First-principles data

zincblende SiC, under +2.25% shear between [110] and [001] by GGA-PBEsol -> static permittivity 10.4 [experiment: unstrained SiC (3C, F-43m): static permittivity 10]
CuTlO2 [R-3m] by WC -> density of states within about 0.2 eV of the Fermi level 0.676 states/eV per atom, mean Fermi velocity 1.516 10⁵ m/s
hexagonal Ti$_{4}$B$_{2}$PSe [P$\bar{6}$m2, no. 187] by r²SCAN -> volume 13.9 Å³ per atom
monoclinic Mg$_{2}$Zn$_{3}$CdSe$_{2}$Te$_{4}$ [C2, no. 5] by DFT-LDA (remark: doubtful: it includes the strain energy of another functional's geometry) -> energy of mixing from MgZn2SeTe2 and MgCd2SeTe2 in the Imm2 structure 4.693 meV/atom
WPt [Pmma] by HISS -> volume 15.0 Å³ per atom
NaCl-type CaSe by PET-OMAD-S (machine-learned potential) -> Poisson's ratio (Hill average) 0.224, longitudinal speed of sound in a polycrystal 4.819 km/s, transverse speed of sound in a polycrystal 2.874 km/s, elastic Debye temperature 322.8 K
tetragonal HgTe [P4$_{2}$/mnm, no. 136] by GGA-PBEsol (remark: without LO-TO splitting) -> top optical phonon 139 cm⁻¹ [experiment: HgTe (zinc blende, F-43m): highest zone-centre phonon 116 cm⁻¹ (film, 1.5 K, resonant Raman scattering)]
tetragonal Ba$_{2}$Sc$_{2}$O$_{5}$ [P4/mmm, no. 123] by r2SCAN+D3(BJ) (remark: without LO-TO splitting) -> top optical phonon 749 cm⁻¹
cubic W$_{6}$GeSi [Pm$\bar{3}$, no. 200] by r²SCAN -> density of states within about 0.2 eV of the Fermi level 0.426 states/eV per atom
TaIrCu4 [F-43m] by HSE -> lowest optical phonon at the zone centre (negative if imaginary) 89.52 cm⁻¹
monoclinic Cd$_{3}$N$_{2}$ [C2/m, no. 12], lattice parameters set to Ca$_{3}$N$_{2}$ values by HSEsol -> density of states within about 0.4 eV of the Fermi level 0.133 states/eV per atom
orthorhombic NaHO [Cmc2$_{1}$, no. 36] by r²SCAN -> lowest optical phonon at the zone centre (negative if imaginary) 98.62 cm⁻¹, mean electronic relative permittivity 2.291, long-wavelength refractive index (mean over directions) 1.514 [experiment: NaHO (orthorhombic, Cmcm): refractive index 1.457 (at 589 nm, least principal value)]
triclinic CuNb$_{2}$S$_{5}$O [P1, no. 1], uniaxial [010] strain of +4.5% by HSE12s -> volume 22.0 Å³ per atom
tetragonal LaCr$_{2}$Si$_{2}$C [P4/mmm, no. 123], +1% strain along the [001] axis, no transverse cell relaxation by GGA-PBEsol -> density of states within about 0.2 eV of the Fermi level 0.730 states/eV per atom, energy relative to the unstrained cell 1.258 meV/atom, uniaxial stress, positive in tension 2.756 GPa
tetragonal InGa$_{4}$Bi$_{5}$ [I$\bar{4}$m2, no. 119] by GGA-PBEsol -> elastic constant C33 56.73 GPa, elastic constant C44 22.48 GPa, Poisson's ratio (Hill average) 0.311, longitudinal speed of sound in a polycrystal 2.964 km/s, transverse speed of sound in a polycrystal 1.552 km/s, elastic Debye temperature 161.2 K
tetragonal BaMgIn$_{3}$ [I$\bar{4}$m2, no. 119], (001) in-plane biaxial strain of -1% by r²SCAN -> lowest optical phonon at the zone centre (negative if imaginary) 51.79 cm⁻¹
rhombohedral Li$_{4}$NF [R$\bar{3}$m, no. 166] by HSE -> density 1.705 g/cm³, mean distance to the nearest neighbour 1.987 Å, lattice constant a 3.431 Å, lattice constant c 17.41 Å, mean distance from the F site to its 6 nearest neighbours 2.222 Å
hexagonal YCuSn [P6$_{3}$mc, no. 186], lattice parameters set to ZrCuSn values by r2SCAN-L -> density of states within about 0.2 eV of the Fermi level 0.187 states/eV per atom
hexagonal IrB$_{2}$ [P6$_{3}$/mmc, no. 194] by DFT-LDA -> calculated band gap 0.00 eV
monoclinic K$_{6}$Cd$_{3}$O [C2/m, no. 12] by GGA-PBEsol -> volume 37.5 Å³ per atom
cubic LiTiPtAl [F$\bar{4}$3m, no. 216] by HSE -> calculated smallest direct gap 2.149 eV
tetragonal Ba$_{2}$IrZnN [P4/mmm, no. 123], +2% strain along the [110] axis, no transverse cell relaxation by N12 (remark: without LO-TO splitting) -> top optical phonon 851 cm⁻¹
trigonal CdZn$_{2}$O$_{3}$ [P31m, no. 157] by r²SCAN -> density 6.117 g/cm³, mean distance to the nearest neighbour 1.997 Å, lattice constant a 5.801 Å, lattice constant c 5.424 Å, mean distance from the Cd site to its 4 nearest neighbours 2.172 Å
tetragonal TaVRh$_{2}$ [P4/mmm, no. 123] by AM05 -> density of states within about 0.4 eV of the Fermi level 0.970 states/eV per atom, energy of mixing from VRh and TaRh in the P4/mmm structure -0.292 meV/atom
tetragonal HfTiSi [I4/mmm, no. 139] by GGA-PBEsol (remark: without LO-TO splitting) -> top optical phonon 354 cm⁻¹
GaVO4 [F-43m] by TM -> volume 22.7 Å³ per atom
CsCl-type FeSi, (110) in-plane biaxial strain of +2% by GGA-PBEsol -> energy relative to the unstrained cell 10.33 meV/atom, mean in-plane stress, positive in tension 7.889 GPa
tetragonal Zr$_{4}$CN [I$\bar{4}$m2, no. 119] by HSE -> density of states within about 0.2 eV of the Fermi level 0.337 states/eV per atom
MgPtCuTl [F-43m] by PET-OMAD-S (machine-learned potential) -> lowest optical phonon at the zone centre (negative if imaginary) 71.49 cm⁻¹
trigonal MoHgInF$_{6}$ [P312, no. 149] by r²SCAN (remark: doubtful) -> mean electron mass 6.78 electron masses
tetragonal FrCs$_{2}$TaO$_{4}$ [I$\bar{4}$2m, no. 121] by HSE -> density 5.685 g/cm³, mean distance to the nearest neighbour 2.315 Å, lattice constant a 7.237 Å, lattice constant c 8.186 Å, mean distance from the Cs site to its 4 nearest neighbours 2.930 Å
orthorhombic Ga$_{3}$In$_{2}$P$_{4}$Sb [Imm2, no. 44] by mBEEF -> calculated band gap 0.38 eV